Nb$_2$WAl$_3$ in #166
functional: HSE06
formation energy from the elements: -0.24 eV atom⁻¹

CaAgP in P63/mmc
functional: PBEsol
V/N: 20.2 Å3/atom
measured: CaAgP (P-62m): volume = 19.93 Å³/atom (diffraction)

Cd4SSe2Te in P-4m2
functional: PBEsol
V/N: 28.7 Å3/atom

Cr2WRh9 in P-3m1
functional: PET-OMat-S (machine-learned potential)
bulk modulus K: 218 GPa

Ti$_2$Nb$_4$N$_3$ in #8
functional: HSE06
theoretical band-gap energy: 0.00 eV

Ga2LuAlS6 in R3
functional: PBEsol
directionally averaged hole effective mass (harmonic mean): 0.891 m0
isotropic shear modulus μ (Hill approximation): 29.24 GPa
Young's modulus E in the Hill approximation: 78.82 GPa
C11: 139.1 GPa
C12: 78.28 GPa

V$_7$Pt in #139
functional: HSE06
formation energy from the elements: -0.31 eV atom⁻¹

Sn$_2$PbSiO$_8$ in #44
functional: PET-MAD-S 1.6 (machine-learned potential)
lowest optical-branch frequency at the BZ center (negative for an imaginary mode): 78.42 cm-1
average lattice thermal conductivity at 300 K: 9.328 W/(m·K)
average κ$_L$ at 300 K (isotopically pure): 9.431 W/(m·K)